Li4SrTe2Br2 (space group #123) was studied in PBE, where its mean clamped-ion dielectric constant equals 3.843.

Re2S2SeTe (space group #156) was studied in LDA, where its V/N equals 19 A^3/atom.

Within PBEsol, InScN2 (space group #8) is found to have a calculated bandgap of 1.7 eV.

Within revPBE, Pt3Fe (space group Pm-3m) (on the lattice of Ni3Fe) is found to have a magnetic moment of 0.9 Bohr magnetons per atom. Experiment gives unstrained Fe0.25Pt0.75 (alloy, Fm-3m) a saturation moment per atom of 0.94 μB (4.2 K, magnetization).

Ir2Pb2O7 (space group Fd-3m) (+2% biaxial strain in the (111) plane) was studied in PBEsol, where its a-axis length equals 10.37 angstrom, its crystal density equals 10.87 g/cm3, its average nearest-neighbor distance equals 2.061 angstrom, its d_min(Pb–first shell) equals 2.230 angstrom, its distance from Pb to its farthest first-shell neighbor equals 2.249 angstrom and its lattice strain Δd/d_0 of the (111) planes equals -1.147 %.

Within PBEsol, PdAg (space group #187) (constrained to the AuAg lattice) is found to have a D(E_F) of 0.518 states/eV per atom and a Fermi velocity averaged over the Fermi surface of 6.136 10⁵ m/s.

Pb4SSeTe2 (space group #25) (+0.8% biaxial strain parallel to (010)) was studied in PBEsol (remark: doubtful: the gap is so narrow that the bands may be inverted), where its electron effective mass equals 0.14 m_e.

antiperovskite Fe3RhN was studied in revPBE, where its magnetic moment equals 1.8 Bohr magnetons per atom. As measured, it has a saturation moment per atom of 1.66 μB (powder, saturation magnetisation).

Cs2KInI6 (space group Fm-3m) was studied in r²SCAN, where its a-axis length equals 12.50 angstrom, its crystal density equals 4.019 g/cm3 and its average nearest-neighbor distance equals 3.260 angstrom.

Within r2SCAN+D3(BJ), In2PAs (space group #160) is found to have a bulk elastic modulus of 65 GPa.

Within r2SCAN+SOC, ZrC (space group #186) (remark: doubtful: it includes the strain energy of another functional's geometry) is found to have a ΔH_f of -0.5 eV per atom. Experimentally, ZrC (B1, Fm-3m) has a formation enthalpy of -196.6 kJ/mol, or -1.019 eV/atom (298 K).

Within rev-vdW-DF2, CuBiNCl (space group R3m) is found to have a ΔH_f of 0.1 eV per atom.

Within PBE, Sr2ZrCP4 (space group #12) is found to have a ΔH_f of -0.1 eV per atom.

Within PBE, GeSi2O6 (space group #5) (+3.6% biaxial strain parallel to (010)) is found to have a calculated bandgap of 4.2 eV.

Sn2Ge3Si3 (space group #156) was studied in PBEsol, where its bulk elastic modulus equals 65 GPa.

Within PET-OMAD-S (machine-learned potential), Al6P5As (space group #156) (remark: without LO-TO splitting) is found to have a highest phonon wavenumber at q = 0 (without LO–TO splitting) of 465 cm^-1.